Relaxed structures from a DFT study of Ag on As's site in As2Se3 (P21/c)

They can include metastable forms and reference structures, such as a clean host or a free molecule. Learned potentials proposed many of the starting structures, and made any amorphous part.

A periodic cell (AgAs47Se72, charge -2), relaxed in r2SCAN+rVV10:
120
Lattice="0.1042 9.9959 12.0943 -0.1042 9.9959 -12.0943 -12.9675 9.9959 -0.0064" pbc="T T T"
Se -2.462 12.059 -10.669
Se -6.46 15.932 -10.255
As -11.436 18.043 -9.287
As -3.872 13.048 -8.931
Se -4.485 10.917 -7.963
Se -13.001 20.897 -8.034
Se -12.8 17.028 -7.519
Se -8.439 17.032 -7.529
Se -6.635 13.825 -7.274
Se -2.27 13.771 -7.295
As -5.971 11.776 -6.237
As -1.507 11.757 -6.188
As -10.308 21.801 -6.204
As -2.726 8.282 -5.914
As -7.03 18.249 -5.931
As -11.4 18.276 -5.938
Se -2.084 6.23 -4.858
Se -10.714 16.23 -4.884
Se -6.359 16.209 -4.867
Se -2.127 16.193 -4.871
Se -0.124 12.996 -4.778
Se -4.487 12.956 -4.682
Se -8.806 12.985 -4.592
Se -8.944 22.987 -4.587
Se -4.268 9.106 -4.201
Se -12.902 19.134 -4.213
Se -8.543 19.11 -4.214
Se -4.251 19.137 -4.233
As -4.847 6.989 -3.193
As -0.492 7.009 -3.205
As -9.132 16.991 -3.22
As -4.786 17.019 -3.197
As -0.589 17.008 -3.185
As -10.224 11.989 -2.881
As -5.763 11.968 -2.879
Ag -1.629 12.118 -2.88
As -6.033 21.999 -2.862
As -10.464 21.956 -2.847
Se -2.247 4.127 -1.858
Se -10.802 14.117 -1.904
Se -6.397 14.06 -1.849
Se -10.923 24.085 -1.839
Se -6.261 8.006 -1.48
Se -1.898 7.989 -1.468
Se -3.862 11.345 -1.485
Se -2.084 14.466 -1.469
Se -10.526 17.989 -1.477
Se -6.211 18.015 -1.472
Se -1.94 18.132 -1.482
Se -0.055 1.241 -1.2
Se -8.652 11.196 -1.233
Se -12.841 21.045 -1.226
Se -8.8 21.178 -1.218
Se -4.44 21.223 -1.206
As -3.777 3.273 -0.152
As -7.957 13.22 -0.166
As -12.319 13.284 -0.183
As -12.466 23.062 -0.151
As -8.184 23.225 -0.165
As -3.599 13.336 -0.094
As -4.857 6.792 0.115
As -0.506 6.779 0.135
As -0.651 16.712 0.069
As -9.125 16.762 0.123
As -4.778 16.81 0.129
As -9.214 26.72 0.131
Se -4.182 8.861 1.119
Se -8.56 8.793 1.16
Se -12.769 18.821 1.17
Se -8.501 18.813 1.185
Se -4.2 18.873 1.207
Se -12.909 28.796 1.162
Se -6.605 11.944 1.415
Se -10.914 12.04 1.361
Se -6.738 22.028 1.43
Se -2.266 11.971 1.513
Se -10.932 21.99 1.554
Se -2.044 5.948 1.838
Se -10.639 15.887 1.829
Se -6.309 15.922 1.829
Se -10.747 25.896 1.83
Se -2.128 15.956 1.85
As -6.963 8.058 2.823
As -2.631 8.08 2.811
As -6.929 18.02 2.848
As -11.264 17.991 2.862
As -2.599 18.095 2.859
As -12.315 13.019 3.118
As -8.039 12.97 3.141
As -3.723 12.971 3.182
As -12.348 23.017 3.2
As -8.132 23.022 3.167
Se -8.614 10.886 4.192
Se -4.328 10.88 4.233
Se -8.654 20.899 4.198
Se 0.018 10.918 4.254
Se -4.029 7.05 4.537
Se -12.691 16.981 4.569
Se -8.333 16.994 4.57
Se -4.013 17.054 4.585
Se -10.678 13.826 4.715
Se -6.476 13.808 4.801
Se -2.209 13.812 4.878
Se -10.799 23.813 4.898
As -5.882 11.779 5.906
As -1.523 11.779 5.931
As -10.14 21.765 5.928
As -2.631 8.252 6.153
As -11.299 18.204 6.17
As -6.965 18.233 6.18
Se -10.69 16.154 7.24
Se -6.297 16.186 7.224
Se -4.503 13.012 7.517
Se -0.135 13.02 7.525
Se -12.811 19.099 7.871
Se -8.505 19.051 7.889
As -9.101 16.929 8.894
As -1.539 12.009 9.243
Se -6.527 14.108 10.239
Se -10.489 17.963 10.619

A periodic cell (AgAs47Se72), relaxed in r2SCAN+rVV10:
120
Lattice="0.1042 9.9959 12.0943 -0.1042 9.9959 -12.0943 -12.9675 9.9959 -0.0064" pbc="T T T"
Se -2.541 12.009 -10.653
Se -6.44 15.928 -10.255
As -11.36 18.071 -9.257
As -3.956 13.026 -8.938
Se -0.081 10.85 -8.08
Se -4.64 10.898 -7.999
Se -12.743 17.017 -7.537
Se -8.437 17.038 -7.533
Se -2.365 13.691 -7.261
Se -6.714 13.816 -7.246
As -1.721 11.557 -6.352
As -6.085 11.739 -6.243
As -10.483 21.75 -6.183
As -2.658 8.175 -5.978
As -11.375 18.248 -5.91
As -7.037 18.245 -5.92
Se -2.075 6.136 -4.871
Se -2.012 16.085 -4.874
Se -10.697 16.19 -4.889
Se -6.408 16.178 -4.885
Se -8.911 12.98 -4.593
Se -4.661 12.951 -4.616
Se -0.55 12.441 -4.54
Se -9.07 22.952 -4.549
Se -4.217 9.1 -4.306
Se -12.921 19.041 -4.191
Se -4.185 19.012 -4.186
Se -8.549 19.091 -4.202
Ag -2.602 11.251 -3.39
As -0.495 6.913 -3.206
As -4.788 6.997 -3.2
As -4.827 16.909 -3.207
As -0.46 16.922 -3.209
As -9.136 16.973 -3.213
As -10.322 11.968 -2.87
As -6.081 11.992 -2.864
As -10.44 22.047 -2.761
As -6.068 21.97 -2.843
Se -2.314 4.072 -1.869
Se -10.918 14.098 -1.918
Se -6.616 14.104 -1.858
Se -10.805 24.208 -1.743
Se -2.017 13.907 -1.559
Se -6.206 7.996 -1.488
Se -1.902 7.989 -1.507
Se -6.205 17.945 -1.48
Se -1.889 17.919 -1.493
Se -10.55 17.991 -1.496
Se -4.388 11.214 -1.263
Se -0.107 1.208 -1.178
Se -8.756 11.208 -1.184
Se -0.619 12.043 -1.198
Se -8.806 21.211 -1.17
Se -4.5 21.173 -1.183
As -3.833 3.234 -0.151
As -12.417 13.277 -0.176
As -8.146 13.268 -0.125
As -8.124 23.25 -0.119
As -3.82 13.234 -0.042
As -4.813 6.772 0.126
As -0.522 6.778 0.107
As -4.81 16.72 0.125
As -0.472 16.739 0.122
As -9.164 16.762 0.109
As -12.22 23.53 0.121
As -9.11 26.79 0.122
Se -8.46 18.804 1.148
Se -12.855 18.862 1.091
Se -4.167 8.825 1.175
Se -8.469 8.852 1.172
Se -4.154 18.779 1.153
Se -12.832 28.803 1.161
Se -10.987 12.09 1.405
Se -6.768 12.05 1.503
Se -11.002 21.943 1.498
Se -6.728 22 1.466
Se -2.496 12.01 1.56
Se -2.006 5.927 1.845
Se -6.334 15.88 1.841
Se -1.988 15.892 1.843
Se -10.696 15.966 1.829
Se -10.602 25.948 1.861
As -6.914 8.05 2.847
As -6.911 18.003 2.829
As -2.577 18.012 2.824
As -11.282 18.099 2.79
As -2.607 8.031 2.854
As -12.458 13.02 3.138
As -8.196 13.045 3.243
As -12.446 22.943 3.223
As -8.156 23.016 3.164
As -3.908 13.016 3.282
Se -0.078 10.842 4.227
Se -8.782 10.924 4.226
Se -4.481 10.888 4.247
Se -8.724 20.895 4.176
Se -12.646 17.04 4.527
Se -3.982 16.969 4.539
Se -4.002 6.981 4.567
Se -8.34 17.013 4.553
Se -10.953 13.821 4.865
Se -6.628 13.802 4.927
Se -2.253 13.761 4.887
Se -10.904 23.773 4.887
As -1.606 11.711 5.931
As -10.209 21.728 5.92
As -5.986 11.741 5.966
As -6.938 18.239 6.146
As -2.579 8.148 6.186
As -11.257 18.242 6.155
Se -10.592 16.188 7.202
Se -6.248 16.207 7.218
Se -0.201 12.936 7.518
Se -4.542 12.957 7.53
Se -12.78 19.053 7.885
Se -8.439 19.095 7.87
As -9.03 16.983 8.878
As -1.6 11.944 9.257
Se -6.525 14.099 10.239
Se -10.423 18.004 10.61

A periodic cell (AgAs47Se72, charge +2), relaxed in r2SCAN+rVV10:
120
Lattice="0.1042 9.9959 12.0943 -0.1042 9.9959 -12.0943 -12.9675 9.9959 -0.0064" pbc="T T T"
Se -2.498 11.945 -10.63
Se -6.456 15.853 -10.261
As -11.346 17.984 -9.274
As -3.929 12.959 -8.894
Se -0.33 10.766 -7.96
Se -4.445 10.853 -7.843
Se -12.766 16.974 -7.554
Se -8.44 16.978 -7.543
Se -6.648 13.753 -7.248
Se -2.358 13.782 -7.241
As -6.016 11.705 -6.179
As -1.554 11.791 -6.151
As -10.259 21.506 -6.16
As -2.649 8.188 -5.949
As -11.371 18.179 -5.937
As -7.039 18.19 -5.94
Se -12.729 23.194 -5.157
Se -2.04 6.118 -4.922
Se -10.712 16.116 -4.924
Se -6.392 16.139 -4.891
Se -2.052 16.151 -4.864
Se -9.007 12.952 -4.649
Se -8.918 22.829 -4.604
Se -4.626 12.895 -4.546
Se -4.171 9.071 -4.211
Se -12.884 19.013 -4.178
Se -8.567 19.033 -4.222
Se -4.24 19.035 -4.219
As -0.43 6.839 -3.266
As -4.804 6.936 -3.218
As -9.153 16.909 -3.235
As -4.841 16.93 -3.209
As -0.488 16.965 -3.205
As -10.391 11.934 -2.901
As -6.145 11.975 -2.892
As -5.967 21.913 -2.875
As -10.295 21.953 -2.791
Ag -2.472 10.163 -2.162
Se -0.837 12.24 -2.03
Se -2.258 4.023 -1.897
Se -10.969 14.06 -1.904
Se -6.687 14.102 -1.893
Se -2.335 14.03 -1.85
Se -10.772 24.118 -1.831
Se -1.924 7.689 -1.501
Se -6.193 7.943 -1.483
Se -10.564 17.923 -1.508
Se -6.247 17.948 -1.491
Se -1.908 17.976 -1.494
Se -0.124 1.146 -1.196
Se -8.835 11.197 -1.18
Se -8.702 21.136 -1.186
Se -4.409 21.134 -1.198
Se -4.659 11.212 -1.092
As -3.768 3.206 -0.163
As -12.493 13.232 -0.2
As -8.214 13.278 -0.171
As -12.419 23.409 -0.209
As -3.902 13.28 -0.121
As -8.039 23.182 -0.13
As -4.827 6.672 0.119
As -9.168 16.717 0.115
As -4.844 16.738 0.116
As -0.516 16.754 0.11
As -9.131 26.732 0.098
As -0.419 6.662 0.174
Se -12.85 18.794 1.079
Se -4.138 8.719 1.152
Se -8.471 8.784 1.157
Se -8.53 18.772 1.155
Se -4.193 18.785 1.167
Se -11.204 21.934 1.25
Se -12.805 28.788 1.161
Se -2.443 12.044 1.373
Se -11.124 12.008 1.479
Se -6.8 12.088 1.461
Se -6.647 21.933 1.459
Se -10.711 15.907 1.848
Se -6.356 15.891 1.842
Se -2.032 15.891 1.822
Se -10.655 25.872 1.805
Se -1.97 5.835 1.857
As -6.914 7.979 2.832
As -2.575 7.958 2.84
As -11.273 18.049 2.801
As -6.946 18.011 2.824
As -2.607 18.006 2.821
As -12.726 12.867 3.075
As -12.545 22.939 3.091
As -3.81 13.008 3.177
As -8.127 13.057 3.24
As -8.084 22.951 3.157
Se -0.119 10.827 4.105
Se -8.704 10.882 4.131
Se -4.38 10.866 4.135
Se -8.712 20.847 4.152
Se -12.644 16.995 4.545
Se -3.999 6.955 4.556
Se -8.349 17.003 4.558
Se -3.994 17.004 4.569
Se -10.922 23.726 4.715
Se -2.206 13.757 4.818
Se -6.529 13.768 4.895
Se -11.194 13.6 5.042
As -10.271 21.7 5.827
As -5.853 11.69 5.891
As -1.592 11.689 5.863
As -11.259 18.246 6.144
As -6.954 18.246 6.144
As -2.615 8.188 6.163
Se -10.569 16.208 7.191
Se -6.268 16.202 7.195
Se -4.463 12.93 7.484
Se -0.19 12.911 7.465
Se -12.773 19.075 7.868
Se -8.444 19.1 7.877
As -9.014 16.986 8.879
As -1.585 11.89 9.203
Se -6.459 14.038 10.213
Se -10.43 17.974 10.604

A periodic cell (AgAs47Se72, charge -1, atomic moments summing to 0.7 μB), relaxed in r2SCAN+rVV10:
120
Lattice="0.1042 9.9959 12.0943 -0.1042 9.9959 -12.0943 -12.9675 9.9959 -0.0064" pbc="T T T"
Se -2.449 12.058 -10.642
Se -6.451 15.923 -10.252
As -11.412 18.013 -9.272
As -3.843 13.048 -8.9
Se -13.016 20.883 -8.003
Se -4.478 10.924 -7.939
Se -12.792 17.004 -7.52
Se -8.43 17.01 -7.52
Se -6.62 13.82 -7.235
Se -2.266 13.752 -7.213
As -1.543 11.686 -6.198
As -5.949 11.764 -6.202
As -10.289 21.76 -6.198
As -2.717 8.256 -5.903
As -11.381 18.238 -5.939
As -7.02 18.233 -5.927
Se -2.088 6.199 -4.858
Se -10.695 16.194 -4.887
Se -6.35 16.201 -4.85
Se -2.102 16.205 -4.845
Se -0.184 12.876 -4.666
Se -8.84 12.983 -4.592
Se -4.472 12.967 -4.617
Se -8.925 22.983 -4.583
Se -4.253 9.103 -4.194
Se -12.882 19.084 -4.214
Se -8.544 19.095 -4.224
Se -4.242 19.135 -4.236
As -4.845 6.99 -3.187
As -0.496 6.97 -3.205
As -9.133 16.985 -3.215
As -4.783 17.029 -3.182
As -0.566 17.042 -3.166
As -10.249 11.988 -2.868
Ag -1.888 12.083 -2.948
As -10.376 21.971 -2.857
As -5.812 11.979 -2.847
As -6.004 21.995 -2.845
Se -10.816 14.115 -1.882
Se -10.937 24.08 -1.854
Se -2.237 4.125 -1.844
Se -6.434 14.073 -1.835
Se -6.253 8.005 -1.469
Se -1.9 7.977 -1.48
Se -2.169 14.467 -1.513
Se -10.537 17.996 -1.487
Se -6.212 18.027 -1.465
Se -1.932 18.156 -1.469
Se -3.953 11.322 -1.4
Se -0.082 11.126 -1.281
Se -0.054 1.242 -1.167
Se -8.678 11.199 -1.209
Se -8.771 21.19 -1.194
Se -4.421 21.218 -1.182
As -8.003 13.236 -0.155
As -12.335 13.294 -0.157
As -12.53 23.144 -0.201
As -3.762 3.276 -0.136
As -3.634 13.366 -0.069
As -8.141 23.237 -0.138
As -4.846 6.781 0.119
As -0.497 6.783 0.129
As -9.138 16.777 0.122
As -4.786 16.825 0.143
As -0.632 16.753 0.083
As -9.196 26.73 0.13
Se -4.183 8.843 1.141
Se -12.806 18.845 1.148
Se -8.54 8.793 1.176
Se -8.502 18.824 1.186
Se -4.2 18.881 1.227
Se -12.876 28.8 1.176
Se -6.639 11.979 1.44
Se -10.935 12.052 1.414
Se -2.28 11.999 1.514
Se -11.027 21.979 1.463
Se -6.702 22.031 1.452
Se -2.022 5.947 1.844
Se -10.661 15.932 1.839
Se -6.32 15.934 1.837
Se -10.731 25.887 1.82
Se -2.112 15.97 1.853
As -6.952 8.038 2.838
As -2.624 8.067 2.827
As -11.265 18.048 2.843
As -6.941 18.027 2.859
As -2.607 18.092 2.88
As -12.351 13.026 3.155
As -8.042 13.002 3.17
As -3.726 12.988 3.197
As -12.394 23.005 3.171
As -8.096 23.022 3.19
Se -8.634 10.901 4.188
Se -4.332 10.891 4.232
Se -0.012 10.916 4.238
Se -8.647 20.905 4.208
Se -4.013 7.025 4.552
Se -12.677 17.016 4.556
Se -8.347 17.004 4.58
Se -4.019 17.046 4.594
Se -10.768 13.813 4.811
Se -6.482 13.809 4.837
Se -10.816 23.799 4.848
Se -2.199 13.815 4.885
As -5.869 11.769 5.922
As -1.53 11.777 5.942
As -10.166 21.763 5.916
As -2.617 8.249 6.158
As -11.287 18.233 6.17
As -6.964 18.238 6.183
Se -10.69 16.183 7.244
Se -6.299 16.192 7.233
Se -4.488 13.01 7.527
Se -0.128 13.015 7.532
Se -12.801 19.123 7.873
Se -8.492 19.067 7.897
As -9.099 16.954 8.901
As -1.527 12.005 9.259
Se -6.506 14.107 10.25
Se -10.475 17.986 10.632

A periodic cell (AgAs47Se72, charge +1, atomic moments summing to 0.5 μB), relaxed in r2SCAN+rVV10:
120
Lattice="0.1042 9.9959 12.0943 -0.1042 9.9959 -12.0943 -12.9675 9.9959 -0.0064" pbc="T T T"
Se -2.539 12.011 -10.6
Se -6.426 15.903 -10.242
As -11.325 18.088 -9.247
As -3.948 13.016 -8.872
Se -4.509 10.896 -7.862
Se -0.264 10.87 -7.895
Se -12.715 17.036 -7.526
Se -8.405 17.031 -7.532
Se -6.671 13.811 -7.198
Se -2.39 13.796 -7.18
As -1.741 11.73 -6.151
As -6.033 11.756 -6.155
As -10.388 21.708 -6.156
As -2.65 8.169 -5.981
As -11.318 18.248 -5.923
As -7 18.248 -5.929
Se -2.023 6.143 -4.887
Se -10.67 16.195 -4.882
Se -6.341 16.196 -4.885
Se -2.003 16.198 -4.876
Se -0.215 12.983 -4.659
Se -8.977 13.008 -4.557
Se -4.638 12.951 -4.523
Se -8.998 22.94 -4.546
Se -4.283 9.045 -4.335
Se -12.874 19.063 -4.204
Se -8.51 19.098 -4.207
Se -4.18 19.086 -4.196
As -4.831 6.933 -3.23
As -0.436 6.926 -3.229
As -9.09 16.978 -3.216
As -4.778 16.969 -3.208
As -0.437 16.986 -3.201
As -6.145 12.02 -2.855
As -10.392 11.992 -2.836
As -10.339 21.988 -2.755
As -6.026 21.974 -2.843
Ag -2.677 10.236 -2.632
Se -0.976 12.17 -2.54
Se -2.295 14.059 -1.855
Se -2.303 4.092 -1.841
Se -10.976 14.112 -1.839
Se -6.667 14.136 -1.837
Se -10.861 24.122 -1.733
Se -1.912 7.871 -1.506
Se -6.191 7.971 -1.489
Se -10.507 18.005 -1.506
Se -6.191 17.98 -1.486
Se -1.86 17.966 -1.474
Se -0.155 1.202 -1.155
Se -8.824 11.223 -1.152
Se -4.47 21.187 -1.163
Se -4.634 11.207 -1.1
Se -8.726 21.205 -1.148
As -3.815 3.25 -0.119
As -3.793 13.25 -0.137
As -12.487 13.258 -0.122
As -8.191 13.286 -0.118
As -8.08 23.257 -0.096
As -12.323 23.397 0.023
As -4.81 6.733 0.131
As -9.138 16.782 0.117
As -4.809 16.755 0.124
As -0.441 16.759 0.131
As -9.132 26.773 0.128
As -0.414 6.794 0.157
Se -12.797 18.91 1.079
Se -8.451 8.831 1.167
Se -4.133 8.787 1.156
Se -8.448 18.826 1.16
Se -4.145 18.799 1.171
Se -12.799 28.828 1.175
Se -2.406 12.017 1.441
Se -11.09 12.05 1.503
Se -6.799 12.072 1.502
Se -11.01 22.023 1.487
Se -6.7 22.013 1.509
Se -6.325 15.902 1.843
Se -1.964 15.896 1.833
Se -10.694 15.996 1.832
Se -1.924 5.942 1.862
Se -10.63 25.961 1.87
As -6.888 8.039 2.838
As -2.549 8.06 2.839
As -6.908 18.02 2.841
As -2.555 18.014 2.815
As -11.233 18.143 2.795
As -12.554 13.003 3.21
As -3.82 13.015 3.188
As -8.181 13.074 3.241
As -12.469 22.995 3.215
As -8.13 23.024 3.219
Se -8.761 10.938 4.209
Se -4.409 10.897 4.183
Se -0.082 10.877 4.21
Se -8.723 20.909 4.22
Se -8.367 17.014 4.537
Se -3.962 16.978 4.536
Se -12.618 17.086 4.524
Se -3.95 7.029 4.555
Se -2.243 13.786 4.849
Se -11.038 13.772 4.947
Se -6.563 13.806 4.884
Se -10.91 23.808 4.878
As -1.599 11.74 5.922
As -5.902 11.753 5.919
As -10.246 21.76 5.928
As -6.983 18.236 6.143
As -2.563 8.249 6.174
As -11.238 18.284 6.163
Se -10.585 16.221 7.197
Se -6.303 16.188 7.198
Se -4.507 12.982 7.52
Se -0.22 12.971 7.531
Se -12.749 19.115 7.894
Se -8.444 19.106 7.893
As -9.03 16.986 8.891
As -1.625 11.962 9.264
Se -6.493 14.103 10.246
Se -10.427 18.007 10.619

A periodic cell (AgAs23Se36, charge -2), relaxed in r2SCAN+rVV10 with forces of up to 0.13 eV/Å left:
60
Lattice="0 9.9959 0 0.1042 0 12.0943 12.9675 0 0.0064" pbc="T T T"
As 12.252 6.702 0.147
As 3.689 6.708 0.203
As 8.072 6.808 0.175
Se 4.315 8.781 1.226
Se 8.678 8.887 1.199
Se 12.956 8.818 1.262
Se 6.328 1.984 1.401
Se 2.177 1.988 1.508
Se 10.673 2 1.513
Se 2.144 5.868 1.878
Se 6.55 5.935 1.88
Se 10.739 5.968 1.91
As 1.504 7.996 2.891
As 5.91 8.036 2.88
As 10.258 8.121 2.888
As 0.74 2.982 3.158
As 4.864 2.977 3.153
As 9.217 2.986 3.183
Se 0.099 0.885 4.144
Se 4.369 0.879 4.228
Se 8.573 0.884 4.201
Se 0.157 6.944 4.647
Se 4.535 7.002 4.616
Se 8.839 7.048 4.598
Se 2.343 3.83 4.788
Se 6.446 3.829 4.816
Se 10.773 3.759 4.836
As 11.559 1.747 5.932
As 2.792 1.795 5.937
As 7.059 1.789 5.881
As 1.555 8.178 6.232
As 5.93 8.207 6.231
As 10.261 8.215 6.21
Se 2.199 6.128 7.303
Se 6.624 6.171 7.286
Se 10.842 6.159 7.3
Se 8.557 2.967 7.441
Se 12.931 2.975 7.364
Se 4.2 2.954 7.545
Se 4.395 9.017 7.94
Se 8.729 9.087 7.912
Se 13.013 9.062 7.937
As 3.791 6.894 8.946
As 8.174 6.985 8.969
As 12.389 6.965 8.982
As 7.292 1.966 9.238
As 2.704 1.923 9.259
Ag 11.446 2.026 9.252
Se 2.215 4.054 10.242
Se 6.634 4.04 10.256
Se 9.2 1.357 10.643
Se 11.126 4.425 10.661
Se 2.416 7.932 10.674
Se 6.745 8.008 10.668
Se 11.051 8.087 10.682
Se 0.279 1.016 10.917
Se 4.381 1.16 10.865
As 0.694 3.033 11.946
As 5.023 3.198 11.915
As 9.495 3.372 11.992

A periodic cell (AgAs23Se36), relaxed in r2SCAN+rVV10 with forces of up to 0.13 eV/Å left:
60
Lattice="0 9.9959 0 0.1042 0 12.0943 12.9675 0 0.0064" pbc="T T T"
As 3.766 6.783 0.144
As 8.091 6.794 0.152
As 12.321 6.778 0.165
Se 4.432 8.836 1.174
Se 8.737 8.847 1.194
Se 12.972 8.78 1.287
Se 6.29 2.056 1.428
Se 2.037 1.662 1.536
Se 10.553 1.948 1.632
Se 2.289 5.929 1.874
Se 6.568 5.924 1.858
Se 10.819 5.907 1.887
As 1.637 8.024 2.887
As 5.979 8.04 2.857
As 10.268 8.027 2.899
As 0.49 2.789 3.111
As 4.854 3.029 3.181
As 9.112 2.991 3.308
Se 12.867 0.724 4.17
Se 4.289 0.913 4.197
Se 8.452 0.862 4.244
Se 0.258 6.971 4.597
Se 4.569 7.026 4.577
Se 8.871 6.958 4.601
Se 2.057 3.721 4.715
Se 10.742 3.688 4.934
Se 6.362 3.829 4.89
As 2.665 1.719 5.884
As 6.973 1.758 5.94
As 11.422 1.609 5.98
As 10.309 8.148 6.195
As 1.625 8.237 6.191
As 5.961 8.239 6.192
Se 2.286 6.184 7.217
Se 10.959 6.12 7.298
Se 6.615 6.199 7.264
Se 12.866 2.749 7.456
Se 4.052 2.929 7.508
Se 8.455 2.985 7.487
Se 0.106 9.072 7.924
Se 4.436 9.082 7.9
Se 8.798 9.067 7.889
As 3.844 6.97 8.905
As 8.18 6.987 8.937
Ag 11.02 1.977 9.015
As 12.511 6.968 8.951
As 2.634 2.005 9.289
As 7.182 1.983 9.285
Se 2.105 4.248 10.066
Se 6.619 4.088 10.286
Se 2.451 8.002 10.636
Se 6.797 8.029 10.646
Se 9.101 1.295 10.698
Se 11.32 4.194 10.664
Se 11.128 8.072 10.651
Se 4.329 1.264 10.872
Se 0.625 1.437 11.826
As 0.48 3.821 11.826
As 4.997 3.284 11.937
As 9.517 3.258 12.079

A periodic cell (AgAs23Se36), relaxed in r2SCAN+rVV10 with forces of up to 0.14 eV/Å left:
60
Lattice="0 9.9959 0 0.1042 0 12.0943 12.9675 0 0.0064" pbc="T T T"
As 3.753 6.765 0.143
As 8.079 6.772 0.154
As 12.321 6.756 0.168
Se 4.43 8.814 1.174
Se 8.727 8.822 1.197
Se 12.951 8.767 1.286
Se 6.331 2.039 1.422
Se 2.088 1.633 1.542
Se 10.598 1.915 1.623
Se 2.278 5.932 1.883
Se 6.556 5.908 1.864
Se 10.814 5.892 1.889
As 1.616 8.026 2.894
As 5.972 8.025 2.864
As 10.257 8.009 2.906
As 0.539 2.783 3.098
As 4.907 3.02 3.177
As 9.154 2.975 3.289
Se 12.91 0.725 4.17
Se 4.319 0.902 4.178
Se 8.501 0.85 4.241
Se 8.862 6.942 4.61
Se 0.243 6.967 4.607
Se 4.551 7.018 4.581
Se 2.094 3.727 4.701
Se 10.786 3.678 4.911
Se 6.415 3.823 4.883
As 2.707 1.728 5.87
As 7.018 1.749 5.933
As 11.46 1.609 5.972
As 10.299 8.133 6.203
As 1.607 8.234 6.202
As 5.946 8.231 6.194
Se 2.268 6.176 7.218
Se 10.947 6.097 7.296
Se 6.59 6.19 7.268
Se 12.906 2.733 7.456
Se 4.099 2.933 7.493
Se 8.504 2.982 7.468
Se 8.782 9.047 7.894
Se 0.088 9.061 7.943
Se 4.422 9.075 7.903
As 12.499 6.944 8.949
As 3.825 6.962 8.906
As 8.167 6.962 8.936
Ag 11.112 1.886 9.048
As 2.693 1.995 9.277
As 7.24 1.965 9.263
Se 2.156 4.233 10.063
Se 6.68 4.067 10.277
Se 2.436 7.991 10.641
Se 6.786 8.005 10.648
Se 9.15 1.264 10.683
Se 11.375 4.16 10.655
Se 11.114 8.035 10.654
Se 4.387 1.246 10.857
Se 0.687 1.421 11.82
As 0.532 3.803 11.819
As 5.049 3.267 11.924
As 9.572 3.225 12.063

A periodic cell (AgAs47Se72), relaxed in r2SCAN+rVV10:
120
Lattice="0.1042 9.9959 12.0943 -0.1042 9.9959 -12.0943 -12.9675 9.9959 -0.0064" pbc="T T T"
Se -12.935 18.899 -10.881
Se -2.434 12.011 -10.668
Se -6.459 15.905 -10.263
As -11.352 18.071 -9.239
As -3.811 13.011 -8.913
Se -12.959 20.857 -8.062
Se -4.502 10.879 -7.991
Se -12.769 17.041 -7.526
Se -8.451 17.005 -7.526
Se -2.203 13.69 -7.251
Se -6.59 13.803 -7.268
As -5.966 11.723 -6.252
As -1.522 11.599 -6.25
As -10.346 21.712 -6.227
As -2.681 8.211 -5.939
As -7.05 18.219 -5.92
As -11.384 18.253 -5.907
Se -2.095 6.155 -4.863
Se -10.751 16.174 -4.9
Se -6.42 16.165 -4.857
Se -2.053 16.127 -4.842
Se -4.456 12.89 -4.685
Se -8.858 12.959 -4.662
Se -0.192 12.703 -4.645
Se -8.985 22.92 -4.57
Se -4.222 9.08 -4.234
Se -4.213 19.047 -4.209
Se -12.91 19.056 -4.153
Se -8.565 19.057 -4.189
As -0.5 6.919 -3.205
As -4.826 6.981 -3.206
As -9.159 16.93 -3.226
As -4.827 16.945 -3.205
As -0.498 17.004 -3.202
Ag -1.929 11.738 -3.078
As -5.761 11.921 -2.877
As -10.235 11.952 -2.904
As -5.991 21.985 -2.859
As -10.409 21.992 -2.808
Se -10.935 24.233 -2.017
Se -2.237 4.079 -1.867
Se -6.38 14.015 -1.873
Se -10.82 14.08 -1.943
Se -1.896 7.931 -1.459
Se -6.222 8.009 -1.481
Se -1.7 14.158 -1.505
Se -10.562 17.913 -1.474
Se -6.214 17.947 -1.468
Se -1.892 18.082 -1.497
Se -3.884 11.255 -1.413
Se -8.63 11.174 -1.264
Se -12.971 11.193 -1.222
Se -8.728 21.221 -1.22
Se -4.406 21.19 -1.208
Se -12.454 21.428 -0.283
As -12.571 23.819 -0.271
As -7.976 13.209 -0.186
As -12.309 13.252 -0.19
As -3.751 3.241 -0.141
As -3.489 13.262 -0.071
As -8.081 23.246 -0.148
As -0.566 6.606 0.109
As -4.841 6.748 0.104
As -9.131 16.684 0.093
As -4.781 16.735 0.114
As -0.487 16.878 0.105
As -9.157 26.768 0.116
Se -8.489 18.739 1.146
Se -8.509 8.825 1.175
Se -4.179 8.788 1.171
Se -12.878 18.638 1.169
Se -4.186 18.797 1.176
Se -10.878 12.045 1.37
Se -6.629 11.964 1.433
Se -6.662 22.013 1.419
Se -2.338 11.955 1.589
Se -10.949 21.556 1.572
Se -2.087 5.823 1.848
Se -10.615 15.821 1.83
Se -6.291 15.859 1.829
Se -1.968 15.949 1.83
Se -10.664 25.951 1.846
As -6.939 8.022 2.837
As -2.63 7.952 2.846
As -11.252 17.93 2.812
As -6.913 17.97 2.818
As -2.597 18.043 2.845
As -12.309 13.011 3.12
As -12.454 22.766 3.132
As -8.052 23.021 3.148
As -8.052 12.966 3.175
As -3.805 12.998 3.247
Se -8.646 20.895 4.127
Se -8.636 10.857 4.189
Se -4.376 10.878 4.23
Se -0.129 10.756 4.274
Se -4.037 6.949 4.581
Se -12.64 16.932 4.552
Se -8.322 16.975 4.551
Se -3.985 16.984 4.561
Se -10.887 23.7 4.73
Se -10.736 13.786 4.789
Se -6.499 13.778 4.856
Se -2.162 13.77 4.854
As -5.888 11.735 5.949
As -10.163 21.712 5.867
As -1.609 11.722 5.966
As -11.266 18.228 6.119
As -6.93 18.224 6.138
As -2.613 8.163 6.165
Se -10.64 16.195 7.21
Se -6.297 16.187 7.224
Se -4.475 12.99 7.515
Se -0.141 12.952 7.494
Se -12.782 19.094 7.829
Se -8.447 19.092 7.844
As -9.057 16.99 8.865
As -1.514 11.958 9.252
Se -6.478 14.111 10.22
Se -10.434 18.022 10.604
